Computed values

At the PBE level, B5 C1 K1 (P4mm) shows a mean atomic volume of 10.1 Å^3/atom. According to r²SCAN, Ge6 Pd1 Yb2 (Amm2) has a mean atomic volume of 20.1 Å^3/atom. As measured, Ge6 Pd1 Yb2 (Cmce) has a volume of 19.70 Å³/atom (293 K, diffraction). According to r²SCAN, Cu2 Li1 P2 Th1 (P-3m1) has a mean atomic volume of 16.1 Å^3/atom. According to r2SCAN+rVV10, O1 S1 Zr1 (R-3m) has a mean atomic volume of 16.8 Å^3/atom. When O1 S1 Zr1 (P213) is measured, the volume is 15.40 Å³/atom (diffraction). At the r²SCAN level, Ca3 Cu1 Lu1 (Cmcm) shows a mean atomic volume of 33.8 Å^3/atom. According to PBE, In1 O3 P1 (P-43m) has a mean atomic volume of 29.4 Å^3/atom. At the r²SCAN level, F1 Ho3 In1 N1 (P4/mmm) shows a mean atomic volume of 19.6 Å^3/atom. According to r²SCAN, Co1 F6 Sn1 (R-3) has a mean atomic volume of 13.3 Å^3/atom. When Co1 F6 Sn1 (R-3) is measured, the volume is 13.65 Å³/atom (diffraction). According to r²SCAN, Ag1 Li1 (P-6m2) has a mean atomic volume of 16.3 Å^3/atom. In the lab, Ag1 Li1 (Pm-3m) shows a volume of 15.90 Å³/atom (diffraction). At the r²SCAN level, Fe4 Hf2 Ir1 Mn1 (Fd-3m) shows a mean atomic volume of 14.6 Å^3/atom. At the r²SCAN level, EuMgGa (Pnma) shows a mean atomic volume of 25.3 Å^3/atom. At the r²SCAN level, La1 Ni3 Sn2 (P6/mmm) shows a mean atomic volume of 18.5 Å^3/atom. At the r²SCAN level, Ba2 K1 N3 Zn2 (I4/mmm) shows a mean atomic volume of 21.9 Å^3/atom. According to r²SCAN, Cs1 Rh4 Si2 Zn2 (P4/mmm) has a mean atomic volume of 19.5 Å^3/atom. According to r2SCAN+rVV10, SiAs2 (P-31m) has a mean atomic volume of 22.2 Å^3/atom. Experiment gives SiAs2 (Pa-3) a volume of 18.21 Å³/atom (diffraction). At the HSE06 level, F6 K1 Mg2 Tl1 (Fm-3m) shows a mean atomic volume of 13.4 Å^3/atom. According to r²SCAN, Mg1 Pt1 Si1 (Pnma) has a mean atomic volume of 16.0 Å^3/atom. According to r²SCAN, O1 Se1 Ti1 (R-3m) has a mean atomic volume of 16.0 Å^3/atom. According to r2SCAN+rVV10, Ba1 F8 Y2 (C2/m) has a mean atomic volume of 13.8 Å^3/atom. According to r²SCAN, Ba1 Fe3 O6 (C2/m) has a mean atomic volume of 14.4 Å^3/atom. At the r²SCAN level, Al3 Ga1 V2 Zr3 (P63/mcm) (no spin) shows a mean atomic volume of 17.5 Å^3/atom. According to r2SCAN+rVV10, Br4 Ca1 Cs2 (Pbam) has a mean atomic volume of 39.7 Å^3/atom. According to PBE, Be5 Sc4 Si3 (Pmm2) has a mean atomic volume of 14.4 Å^3/atom. According to r²SCAN, Hf2 N3 Ta1 (P63/mmc) has a mean atomic volume of 11.2 Å^3/atom.